Q: What does HSE06 give for Ca₂MnSi₂O₇ in P-42₁m?
A: The largest atomic moment is 4.06 μB, the magnetisation is 0.00 T and the lead of parallel spins over the best other order is -2 meV per magnetic atom.

Task: estimate the r2SCAN+rVV10 result for Pb₃₁FeSe₃₂ in Fmm2.
Answer: largest atomic moment 3.42 μB, magnetisation 0.00 T and lead of parallel spins over the best other order -1 meV per magnetic atom

Q: What does r²SCAN give for ScFe15Pt40 in P1?
A: The largest atomic moment is 3.45 μB, the magnetisation is 0.89 T, the size of the spin polarisation at Fermi level is 56 % and the lead of parallel spins over the best other order is 26 meV per magnetic atom.

Q: What does B3LYP give for Y8V7SiO32 in I-4 (remark: the magnetic order is undecided)?
A: The largest atomic moment is 0.19 μB and the magnetisation is 0.02 T.

Task: estimate the r²SCAN result for BaCoO₂ in Cmcm (remark: the magnetic order is undecided).
Answer: largest atomic moment 0.89 μB, magnetisation 0.00 T and lead of parallel spins over the best other order -1 meV per magnetic atom

Q: What does r2SCAN+rVV10 give for sodium gadolinium sulfide in R-3m?
A: The largest atomic moment is 6.96 μB, the magnetisation is 0.00 T and the lead of parallel spins over the best other order is -2 meV per magnetic atom.
Experiment gives NaGdS2 (R-3m) a saturation moment per atom of 1.8 μB (powder, 0.5 K, SQUID magnetometry).

Q: What does r²SCAN give for pyrochlore Tl₂Mn₂O₇ (remark: the magnetic order is undecided)?
A: The largest atomic moment is 2.56 μB, the magnetisation is 0.57 T and the lead of parallel spins over the best other order is 5 meV per magnetic atom.
Measurements on it find an ordered moment of 2.91 μB (for Mn, neutron diffraction) and a saturation magnetisation of 0.4 T.

Q: What does r²SCAN give for ZrV₂Al₄ in I4/mmm?
A: The largest atomic moment is 1.49 μB, the magnetisation is 0.00 T, the size of the spin polarisation at Fermi level is 0.00 % and the lead of parallel spins over the best other order is -135 meV per magnetic atom.

Q: What does r²SCAN give for La3ZnSi3 in Cmcm?
A: The largest atomic moment is 0.15 μB, the magnetisation is 0.07 T and the size of the spin polarisation at Fermi level is 21 %.

Q: What does r2SCAN+rVV10 give for V₅Se₄S₄ in C2/m?
A: The largest atomic moment is 1.82 μB, the magnetisation is 0.44 T and the lead of parallel spins over the best other order is 5 meV per magnetic atom.

Q: What does r²SCAN give for cesium ferrate(VI) in Pnma (remark: the magnetic order is undecided)?
A: The largest atomic moment is 1.28 μB, the magnetisation is 0.00 T and the lead of parallel spins over the best other order is -1 meV per magnetic atom.

Q: What does r²SCAN give for MgRuB in Pnma (remark: the magnetic order is undecided)?
A: The largest atomic moment is 0.09 μB, the magnetisation is 0.03 T, the size of the spin polarisation at Fermi level is 20 % and the lead of parallel spins over the best other order is 2 meV per magnetic atom.

Task: estimate the r²SCAN result for Pd15ReSe32 in P-1.
Answer: largest atomic moment 1.09 μB, magnetisation 0.02 T, size of the spin polarisation at Fermi level 38 % and lead of parallel spins over the best other order 4 meV per magnetic atom

Task: estimate the r²SCAN result for Gd4Mg3Co2 in P2/m.
Answer: largest atomic moment 7.27 μB, magnetisation 1.52 T and size of the spin polarisation at Fermi level 0.00 %

Task: estimate the r2SCAN+rVV10 result for VSe₅ in P-1.
Answer: largest atomic moment 1.13 μB, magnetisation 0.00 T and lead of parallel spins over the best other order -90.6 meV per magnetic atom

Q: What does r²SCAN give for Na₃Sc₂Pb₃ in P6₃/mcm (remark: the magnetic order is undecided)?
A: The largest atomic moment is 0.18 μB, the magnetisation is 0.02 T, the size of the spin polarisation at Fermi level is 51 % and the lead of parallel spins over the best other order is 2 meV per magnetic atom.

Task: estimate the r²SCAN result for TaRh₅Ga₄ in R-3m (remark: the magnetic order is undecided).
Answer: largest atomic moment 0.14 μB, magnetisation 0.06 T, size of the spin polarisation at Fermi level 30 % and lead of parallel spins over the best other order 1 meV per magnetic atom

Task: estimate the OFR2 result for Fe₄Co in I4/mmm.
Answer: largest atomic moment 2.70 μB, magnetisation 2.43 T, size of the spin polarisation at Fermi level 46 % and lead of parallel spins over the best other order 97 meV per magnetic atom

Q: What does r2SCAN+U give for Mn₃O₂(BO₃) in Pbam?
A: The largest atomic moment is 4.21 μB, the magnetisation is 0.00 T and the lead of parallel spins over the best other order is -38 meV per magnetic atom.

Q: What does r2SCAN+U give for Mg₂FeF₆ in P4₂/mnm (remark: the magnetic order is undecided)?
A: The largest atomic moment is 3.48 μB, the magnetisation is 0.46 T and the lead of parallel spins over the best other order is 0.0 meV per magnetic atom.

Task: estimate the r2SCAN+U result for Fe₇Ti₅O₁₈ in P1.
Answer: largest atomic moment 3.94 μB, magnetisation 0.74 T and lead of parallel spins over the best other order -43 meV per magnetic atom

Task: estimate the r²SCAN result for NbFe₆Ge₆ in P6/mmm.
Answer: largest atomic moment 2.50 μB, magnetisation 0.00 T, size of the spin polarisation at Fermi level 0.00 % and lead of parallel spins over the best other order -30 meV per magnetic atom
Experiment gives NbFe6Ge6 (P6/mmm) an ordered moment of 2.05 μB (for Fe, 2 K, powder neutron diffraction).

Q: What does r²SCAN give for La2NiRuO6 in P21/c?
A: The largest atomic moment is 1.57 μB and the lead of parallel spins over the best other order is -11 meV per magnetic atom.

Q: What does r²SCAN give for Ca₈La in I4/mmm?
A: The largest atomic moment is 0.79 μB, the magnetisation is 0.00 T, the size of the spin polarisation at Fermi level is 0.00 % and the lead of parallel spins over the best other order is -26 meV per magnetic atom.

Q: What does r2SCAN+U+rVV10 give for serpentine Ni₃Ge₂O₅(OH)₄ in P31m (remark: the magnetic order is undecided)?
A: The largest atomic moment is 1.71 μB, the magnetisation is 0.38 T and the lead of parallel spins over the best other order is 0.0 meV per magnetic atom.

Q: What does r²SCAN give for Mn₂ScO₄ in Imma?
A: The largest atomic moment is 3.90 μB, the magnetisation is 0.00 T and the lead of parallel spins over the best other order is -54 meV per magnetic atom.

Q: What does r²SCAN give for Sr₂InRuO₆ in C2/m?
A: The largest atomic moment is 1.59 μB, the magnetisation is 0.00 T and the lead of parallel spins over the best other order is -19 meV per magnetic atom.

Task: estimate the r2SCAN+U result for La₃MoO₆ in R-3 (remark: the magnetic order is undecided).
Answer: largest atomic moment 1.86 μB, magnetisation 0.00 T and lead of parallel spins over the best other order -1 meV per magnetic atom

Q: What does r2SCAN+U give for Ni₂O(PO₄) in I4₁/amd?
A: The largest atomic moment is 1.47 μB, the magnetisation is 0.42 T, the size of the spin polarisation at Fermi level is 100 % and the lead of parallel spins over the best other order is 10 meV per magnetic atom.

Task: estimate the PBEsol result for CeCoAl₄ in Pmma.
Answer: largest atomic moment 0.63 μB, magnetisation 0.10 T, size of the spin polarisation at Fermi level 68 % and lead of parallel spins over the best other order 4 meV per magnetic atom

Q: What does r2SCAN+U give for Ca16Cr15TaO48 in P-1?
A: The largest atomic moment is 2.24 μB, the magnetisation is 0.04 T and the lead of parallel spins over the best other order is -12 meV per magnetic atom.

Q: What does r²SCAN give for Hf₂Fe₇ in C2/m?
A: The largest atomic moment is 2.71 μB, the magnetisation is 1.48 T, the size of the spin polarisation at Fermi level is 14 % and the lead of parallel spins over the best other order is 79 meV per magnetic atom.